DFT results

Crystal & Symmetry & Case & Functional & Remark & Result & experimental value \\
\hline
monoclinic ordered Zr$_{0.25}$Ti$_{0.75}$O$_2$ & No. 10 & - & rigid-ion Morse (force field) & - & softest optical mode frequency at q = 0 (negative if unstable) 163.5 cm⁻¹ & - \\
tetragonal ordered Mg$_{0.2}$Zn$_{0.8}$O & No. 119 & +3% (110) biaxial strain & PBEsol & - & a-axis length 3.208 Å; c-axis lattice parameter 23.32 Å; crystallographic density D$_x$ 5.077 g cm⁻³; average nearest-neighbor distance 1.981 Å; minimum first-shell distance around O 1.975 Å; longest O bond length in the first coordination shell 1.989 Å & - \\
hexagonal Mn$_6$InSn & No. 187 & - & PBE & not the ground state & magnetic moment 1.35 μB per atom & - \\
rhombohedral BaAl$_2$ZrO$_6$ & No. 155 & - & r2SCAN & - & a-axis length 5.344 Å; c-axis lattice parameter 13.14 Å; crystallographic density D$_x$ 5.804 g cm⁻³; average nearest-neighbor distance 1.995 Å & - \\
half-Heusler MnNiSb & No. 216 & - & PBE & - & magnetic moment 1.33 μB per atom & saturation moment per atom 1.3 μB (C1b) \\
trigonal Al$_6$P$_5$As & No. 156 & - & vdW-DF-C09 & - & hole effective mass m$_h$* harmonically averaged over directions 0.398 m_e & - \\
tetragonal Ba$_2$ScTaO$_6$ & No. 123 & - & SevenNet-0 (machine-learned potential) & without LO-TO splitting & maximum zone-center phonon frequency (no LO-TO splitting) 709 cm⁻¹ & - \\
Sn2CGe & R3m & - & PBE+D3 & - & E$_f$ 0.38 eV per atom & - \\
LiAgIn2S4 & I-4 & - & HSE06@PBE & - & theoretical energy gap 2.33 eV & - \\
rhombohedral Sb & R-3m & +2.4% biaxial strain in the (0001) plane & LDA & - & cell volume per atom 29.8 Å^3/atom & unstrained Sb (R-3m): volume 29.99 Å³/atom (78 K, diffraction) \\
NiSi2 & Fm-3m & +2% biaxial strain in the (111) plane, other dimensions held & GFN1-xTB (tight binding) & - & softest optical mode frequency at q = 0 (negative if unstable) 140.4 cm⁻¹ & - \\
ZrTiSn2Se8 & - & sheet & HSE06 & - & electron affinity 5.30 eV & - \\
rhombohedral ordered Sn$_{0.5}$Ge$_{0.5}$Te & No. 166 & +6.75% [1$\bar{1}$00]/[0001] shear strain & PBEsol & - & average nearest-neighbor distance 2.921 Å; minimum first-shell distance around Ge 2.888 Å; longest Ge bond length in the first coordination shell 3.018 Å & - \\
orthorhombic WTa$_3$Si$_4$ & No. 25 & - & PBE & - & N(E) within ~0.2 eV of E$_F$ 0.451 states/eV per atom & - \\
orthorhombic PdNi$_3$ & No. 65 & -2.4% (100) biaxial strain & PBE & - & magnetic moment 0.56 μB per atom & unstrained Ni0.75Pd0.25 (alloy, Fm-3m): saturation moment per atom 0.59 μB \\
orthorhombic CaCO$_3$ & No. 62 & - & PBE & - & longest C bond length in the first coordination shell 1.303 Å & - \\
tetragonal PbZnO$_2$ & No. 129 & +3% (001) biaxial strain & r2SCAN & doubtful & hole effective mass m$_h$* harmonically averaged over directions 0.770 m_e & - \\
monoclinic ordered Hf$_{0.25}$Zr$_{0.75}$O$_2$ & No. 15 & - & PBE & - & crystallographic density D$_x$ 7.000 g cm⁻³; average nearest-neighbor distance 2.071 Å; a-axis length 7.228 Å; cell length b 21.07 Å; c-axis lattice parameter 5.111 Å; angle between the a and c axes of the conventional cell 135.0 ° & - \\
tetragonal SnWO$_5$ & No. 107 & using the TiWO$_5$ cell parameters & PBE & doubtful & electron effective mass m* 1.10 m_e & - \\
hexagonal Hf$_7$V & No. 187 & - & PET-OMat-S (machine-learned potential) & - & elastic modulus C$_{44}$ 46.77 GPa; Hill-averaged Poisson ratio 0.305; longitudinal wave speed c$_L$ in a polycrystal 3.673 km/s; speed of sound (shear waves, polycrystal) 1.945 km/s; θ$_D$ from the mean sound velocity 232.8 K & - \\
NbAlCd2S6 & R3, No. 146 & - & PBE & - & a-axis length 6.388 Å; c-axis lattice parameter 18.36 Å; crystallographic density D$_x$ 4.122 g cm⁻³; average nearest-neighbor distance 2.413 Å; minimum first-shell distance around Al 2.399 Å; longest Al bond length in the first coordination shell 2.479 Å & - \\
NaTlH4N2 & Pm & at 3 GPa & LDA & - & cell volume per atom 10.0 Å^3/atom & - \\
CuPt-ordered In$_{0.5}$Ga$_{0.5}$Sb & No. 160 & at 2 GPa & PBEsol & - & relative volume change -3.877 % & - \\
hexagonal MoReS$_4$ & No. 187 & - & PBE+D3(BJ) & - & a-axis length 3.143 Å; c-axis lattice parameter 11.93 Å; crystallographic density D$_x$ 6.673 g cm⁻³; average nearest-neighbor distance 2.398 Å; minimum first-shell distance around Mo 2.400 Å; longest Mo bond length in the first coordination shell 2.400 Å & - \\